{"formula": "BaSrAl2Ga2O8", "sg": "P-3", "case": "+1% biaxial strain in the (0001) plane, other dimensions held", "xc": "r²SCAN", "energy relative to the unstrained cell [meV/atom]": 2.417, "mean in-plane stress, positive in tension [GPa]": 2.690}
{"formula": "Ga₂SbSe", "sg": "P4/mmm", "xc": "HSE", "elastic constant C33 [GPa]": 114.7, "elastic constant C44 [GPa]": 31.35, "Poisson's ratio (Hill average)": 0.270, "longitudinal speed of sound in a polycrystal [km/s]": 4.213, "transverse speed of sound in a polycrystal [km/s]": 2.366, "elastic Debye temperature [K]": 279.2}
{"formula": "Pt₄GaSn", "sg": "P4/mmm", "xc": "HSE", "calculated band gap [eV]": 0.00}
{"formula": "La₂GaSi₂Ge", "sg": "P-6m2", "xc": "PET-OMat-S (machine-learned potential)", "energy of formation [eV per atom]": -0.67}
{"formula": "CaGa₂SiN₄", "sg": "I-42m", "xc": "SevenNet-l3i5 (machine-learned potential)", "shear modulus (Hill average) [GPa]": 66.92, "Young's modulus (Hill average) [GPa]": 173.6, "elastic constant C11 [GPa]": 267.4, "elastic constant C12 [GPa]": 109.4, "elastic constant C13 [GPa]": 124.2, "elastic constant C33 [GPa]": 132.9}
{"formula": "Rb2Li4PSb", "sg": "Pmm2", "xc": "HISS+SOC", "volume [Å³ per atom]": 26.3}
{"formula": "InBiS₂", "sg": "R3m", "xc": "r²SCAN", "hole mass (harmonic mean over directions) [m_e]": 1.081, "shear modulus (Hill average) [GPa]": 12.32, "Young's modulus (Hill average) [GPa]": 31.53, "elastic constant C11 [GPa]": 60.57, "elastic constant C12 [GPa]": 22.57}
{"formula": "LiHfPtAl", "sg": "F-43m", "xc": "GGA-PBEsol", "hole mass (harmonic mean over directions) [m_e]": 0.797, "shear modulus (Hill average) [GPa]": 85.02, "Young's modulus (Hill average) [GPa]": 214.2, "elastic constant C11 [GPa]": 219.9, "elastic constant C12 [GPa]": 112.9}
{"formula": "MgNi₂Al", "sg": "P4/mmm", "xc": "r²SCAN", "lowest optical phonon at the zone centre (negative if imaginary) [cm⁻¹]": 175.0}
{"formula": "ZrZnGa₂", "sg": "P4/mmm", "xc": "MACE-MPA-0 (machine-learned potential)", "elastic constant C44 [GPa]": 73.99, "Poisson's ratio (Hill average)": 0.259, "longitudinal speed of sound in a polycrystal [km/s]": 5.350, "transverse speed of sound in a polycrystal [km/s]": 3.051, "elastic Debye temperature [K]": 393.6}
{"formula": "MgSnSe₂", "sg": "R-3m", "xc": "LDA", "calculated smallest direct gap [eV]": 0.382}
{"formula": "Mo₄S₃SeTe₄", "sg": "P3m1", "case": "-1.6% (0001) biaxial strain", "xc": "rVV10", "volume [Å³ per atom]": 22.0}
{"formula": "Ga₂SeTe₂", "sg": "Cc", "xc": "GGA-PBEsol", "bulk modulus [GPa]": 27, "experiment": "Ga2SeTe2 (defect zincblende, periodic 2D vacancy structures, F-43m): bulk modulus 45 GPa (powder, 300 K, high-pressure X-ray diffraction in diamond anvil cell)"}
{"formula": "HfZrNiS4", "sg": "Cm", "xc": "HSE", "calculated band gap [eV]": 0.85}
{"formula": "Mg₃Y₆Cu₂Ni", "sg": "Cmmm", "case": "+1% (010) biaxial strain", "xc": "optB88-vdW", "density of states within about 0.4 eV of the Fermi level [states/eV per atom]": 0.862}
{"formula": "MgTiIrZn", "sg": "F-43m", "xc": "BLYP", "volume [Å³ per atom]": 15.8}
{"formula": "LaFe2Ga2", "sg": "I4/mmm", "xc": "HSE", "remark": "doubtful: the result may have an error that comes from the set-up or the analysis; without LO-TO splitting", "top optical phonon [cm⁻¹]": 248}
{"formula": "In₂Se (diindium selenide)", "sg": "P-3m1", "case": "-1.5% (11-20) biaxial strain, out-of-plane dimension fixed", "xc": "HSEsol", "density of states within about 0.2 eV of the Fermi level [states/eV per atom]": 0.280, "mean Fermi velocity [10⁵ m/s]": 9.338}
{"formula": "Mg₃Rh₂Cu", "sg": "Cmmm", "xc": "GGA-PBEsol", "volume [Å³ per atom]": 14.7}
{"formula": "CuGaSe2", "sg": "R-3m", "xc": "HSE", "calculated smallest direct gap [eV]": 1.456, "experiment": "CuGaSe2 (I-42d): band gap 1.7 eV (experimental value quoted from Samanta)"}
{"formula": "ZnCd₃Te₄", "sg": "P3m1", "xc": "GGA-PBEsol", "bulk modulus [GPa]": 43}
{"formula": "Sn₃SSe₂", "sg": "C2/m", "xc": "GGA-PBEsol", "lattice constant a [Å]": 7.204, "lattice constant b [Å]": 12.47, "lattice constant c [Å]": 4.153, "density [g/cm³]": 5.949, "mean distance to the nearest neighbour [Å]": 2.912, "mean distance from Sn to its 6 nearest neighbours [Å]": 2.941}
{"formula": "Mg2ZnAs2", "sg": "P3m1", "xc": "GGA-PBEsol", "remark": "doubtful: two programs disagree under PBEsol", "lattice thermal conductivity along the c axis at 300 K [W/(m K)]": 1.490}
{"formula": "RbC2O2", "sg": "C2/m", "xc": "OFR2", "remark": "doubtful: it relaxed to a cell whose proportions differ from the given one's by over 8%", "energy of formation [eV per atom]": -1.04}